Computed values

| formula | space group | case | experiment | theory | remark | average volume per atom [A^3/atom] |
|---|---|---|---|---|---|---|
| rutile GeO2 | P4_2/mnm, tetragonal | +1% biaxial strain in the (001) plane | unstrained GeO2 (P42/mnm): volume 9.21 Å³/atom (diffraction) | rigid-ion Morse (force field) | - | 9.5 |
| rock salt SrSe | Fm-3m, cubic | - | volume 30.23 Å³/atom (diffraction) | optB88-vdW | - | 30.9 |
| hexagonal close-packed Zn | - | at 15 GPa | Zn (P63/mmc) at ambient pressure: volume 15.21 Å³/atom (diffraction) | BLYP | - | 13.8 |
| B3 AgBr | - | - | AgBr (Fm-3m): volume 24.04 Å³/atom (diffraction) | rSCAN | - | 30.6 |
| Pt | Fm-3m | - | volume 15.08 Å³/atom (diffraction) | r2SCAN | - | 15.3 |
| CdZnSe2 | P-4m2 | - | - | PBE+D3 | - | 25.8 |
| cubic MgTe | Fm-3m, cubic | - | MgTe (P63mc): volume 32.42 Å³/atom (diffraction) | r2SCAN | - | 26.3 |
| Ti2AlC MAX phase | - | - | - | r2SCAN | - | 13.9 |
| tetragonal ordered HgTe0.5S0.5 | P-4m2, tetragonal | - | - | Stillinger-Weber (force field) | - | 29.1 |
| hexagonal Mo2AsB | P-6m2, hexagonal | - | - | PBEsol+SOC | - | 13.3 |
| rhombohedral HgZnSSe | R3m, rhombohedral | - | - | PBE | - | 25.1 |
| rhombohedral NaTiS2 | R-3m, rhombohedral | - | volume 17.87 Å³/atom (diffraction) | LDA | - | 16.9 |
| hcp Cd | - | +0.75% biaxial strain in the (10-10) plane | unstrained Cd (P63/mmc): volume 21.59 Å³/atom (diffraction) | PBE | - | 22.2 |
| bcc Rb | - | +1.6% biaxial strain in the (001) plane | unstrained Rb (Im-3m): volume 88.56 Å³/atom (90 K, diffraction) | LDA | doubtful: the k-mesh, or the interpolation on it, may be too coarse | 77.5 |
| rhombohedral AlBAs2 | R3m, rhombohedral | at 15 GPa | - | PBE+D3(BJ) | - | 15.9 |
| tetragonal MgZn2O3 | I-4m2, tetragonal | +1% biaxial strain in the (100) plane | - | PET-MAD-S 1.6 (machine-learned potential) | - | 11.9 |